First-principles data

Q: What does PBEsol+D3(BJ) give for CdF2 (P3121)?
A: The average volume per atom is 12.6 Å3/atom.
Experimentally, CdF2 (Fm-3m) has a volume of 13.03 Å³/atom (diffraction).

Task: estimate the r²SCAN result for marcasite-type RuAs2 (Pnnm) (uniaxial strain ∥ [010]: +0.75%).
Answer: average volume per atom 16.9 Å3/atom
As measured, unstrained RuAs2 (Pnnm) has a volume of 16.61 Å³/atom (diffraction).

Task: estimate the PET-OMAD-S (machine-learned potential) result for Al2O3 (Fdd2).
Answer: average volume per atom 8.4 Å3/atom
When Al2O3 (R-3c) is measured, the volume is 8.47 Å³/atom (diffraction).

Task: estimate the PET-OMAD-S (machine-learned potential) result for GaZrHf (Ima2).
Answer: average volume per atom 19.4 Å3/atom

Task: estimate the PBE result for rutile NbO2 (P42/mnm).
Answer: average volume per atom 12.0 Å3/atom
As measured, NbO2 (I41/a) has a volume of 11.71 Å³/atom (diffraction).

Q: What does PBE give for AlP (P-6m2)?
A: The average volume per atom is 16.9 Å3/atom.

Q: What does PBEsol give for AlInPAs (Pmm2) (uniaxial strain ∥ [100]: +1%)?
A: The average volume per atom is 24.1 Å3/atom.

Task: estimate the PBEsol result for eta carbide (Fe2C).
Answer: average volume per atom 9.2 Å3/atom

Q: What does r²SCAN give for Sc2GaN3 (I4/mmm)?
A: The average volume per atom is 10.9 Å3/atom.

Q: What does SevenNet-l3i5+D3(BJ) (machine-learned potential) give for Ti2PbSrO6 (I-42m) (uniaxial strain ∥ [001]: +1%)?
A: The average volume per atom is 12.2 Å3/atom.

Task: estimate the MACE-MPA-0 (machine-learned potential) result for wurtzite CuCl.
Answer: average volume per atom 20.1 Å3/atom
In the lab, CuCl (P63mc) shows a volume of 21.25 Å³/atom (diffraction).

Task: estimate the PBEsol result for B2 PdMg.
Answer: average volume per atom 15.6 Å3/atom
Measurements on PdMg (Pm-3m) find a volume of 15.78 Å³/atom (diffraction).

Task: estimate the MACE-MPA-0 (machine-learned potential) result for Ta2NbO6 (P-3m1) (remark: doubtful: it relaxed to a cell whose proportions differ from the given one's by over 8%).
Answer: average volume per atom 10.6 Å3/atom

Q: What does PBE give for Sn3PbBa2O9 (P4/mmm)?
A: The average volume per atom is 14.4 Å3/atom.

Q: What does EAM (force field) give for Ag (under 4.5 GPa pressure)?
A: The average volume per atom is 16.4 Å3/atom.
In experiments on Ag (Fm-3m) at ambient pressure, the volume is 17.05 Å³/atom (293 K, diffraction).

Task: estimate the PBE+U result for NiCdO2 (R-3m) (+1.2% (0001) biaxial strain).
Answer: average volume per atom 11.7 Å3/atom

Q: What does PBEsol give for NbScCa2O6 (P4/mmm)?
A: The average volume per atom is 12.7 Å3/atom.

Q: What does PBEsol give for Co3PtGe2Si2 (Pm) (under 12 GPa pressure)?
A: The average volume per atom is 12.2 Å3/atom.

Task: estimate the rev-vdW-DF2 result for SnGe2C (R3m).
Answer: average volume per atom 20.3 Å3/atom

Task: estimate the PBE result for WNbC (P3m1).
Answer: average volume per atom 13.3 Å3/atom

Task: estimate the PBE result for Ta2ScLuSe8 (Cm) (-1.5% (010) biaxial strain).
Answer: average volume per atom 27.1 Å3/atom

Task: estimate the PET-OMat-S (machine-learned potential) result for AlInSc3N5 (R3m) (uniaxial strain ∥ [1-100]: -2%).
Answer: average volume per atom 11.1 Å3/atom

Task: estimate the PBEsol result for ZrVCSi (R3m).
Answer: average volume per atom 13.5 Å3/atom

Task: estimate the PBEsol result for Sn4HgS2Te3 (I4mm) (under 1 GPa pressure).
Answer: average volume per atom 27.1 Å3/atom